- MgScPt [P21/m]: HISS+SOC volume per atom 18.5 Å3/atom
- PbSn2ZnSe4 [Cm]: HSE06 volume per atom 28.7 Å3/atom
- Ag4S5O [C2]: PBEsol volume per atom 18.4 Å3/atom
- InAl3P4 [P3m1]: WC volume per atom 21.6 Å3/atom
- Na4BrF3 [Pm-3m]: PBEsol volume per atom 17.0 Å3/atom
- CsHS [P21/m]: r2SCAN volume per atom 31.1 Å3/atom
- Ba2Rh [P63mc]: optB88-vdW volume per atom 40.7 Å3/atom
- rock-salt magnesium telluride: r2SCAN volume per atom 26.3 Å3/atom; vs experiment: MgTe (P63mc): volume = 33.00 Å³/atom (diffraction)
- In4P3As [P3m1], uniaxial strain ∥ [0001]: +0.8%: GFN1-xTB (tight binding) volume per atom 27.0 Å3/atom
- Li2AlIrO4 [P2/m], (100) in-plane biaxial strain of -2%: r²SCAN+SOC volume per atom 8.7 Å3/atom
- Hg2Zn2TeS3 [Cm]: HSE06 volume per atom 24.9 Å3/atom
- C5N4 [R3c], at 0.5 GPa: rVV10 volume per atom 13.4 Å3/atom